Calculated properties

DFT (PBE) predicts that S (space group Pm3̄m) has a volume of 17.1 Å³/atom. When S (Fddd) is measured, the volume is 25.52 Å³/atom (diffraction).

DFT (PBEsol) predicts that Cl substituting for S in a sheet of HfSnS2Se2 (25% Cl) (remark: doubtful) has a work function of 5.17 eV.

revPBE gives a (100) slab of SrFe₂O₃ (space group Cmmm) (7.7 Å thick layer) a density of states within about 0.2 eV of the Fermi level of 0.636 states/eV per atom, a spin polarisation near the Fermi level of -79.23 % and a largest spin moment on one atom of 3.363 μB.

DFT (PBEsol) gives the (11-20) surface of HgZnSeTe (space group P3m1) (4.3 Å film) an ionization energy of 5.56 eV.

DFT (PBE) predicts that a neutral aluminum antisite on the ruthenium site in Ru₂RhNiAl₄ (space group R3̄m) (32-site supercell) has a mean outward shift of the defect site's first shell of neighbours of 0.023 Å and a largest shift of a host atom of 0.193 Å.

DFT (PBEsol) predicts that a (0001) slab of Hf₃Sb (space group P6₃/mmc) (7.7 Å thick layer) (remark: doubtful: it includes the strain energy of another functional's geometry) has a surface energy of 1.40 J/m2.

SevenNet-0 (machine-learned potential) predicts that a neutral zinc-site vacancy (site 2 of 3) in ordered Mg₀.₄Zn₀.₆O (space group R3m) (pure-element reservoirs, 30-atom supercell) has a formation energy of 5.42 eV.

DFT-LDA gives a (110) slab of CaV₂O₆ (space group C2/m) (13.7 Å thick layer) a calculated band gap of 2.53 eV.

MACE-MPA-0 (machine-learned potential) predicts that ordered Cs₀.₇₅Rb₀.₂₅Cl (space group Im3̄m) has a formation energy of -2.01 eV/atom.

DFT (PBEsol) predicts that Mg₂GeSiN₄ (space group P2₁) has an elastic Debye temperature of 732.0 K.

DFT (PBEsol) gives a (110) slab of ZnSnSb₂ (space group I4̄2d) (6.7 Å thick layer) a surface energy of 0.55 J/m2.

PW91 gives the (100) surface of In3Cu5O4 (space group P2) (4.5 Å film) an ionization energy of 4.32 eV.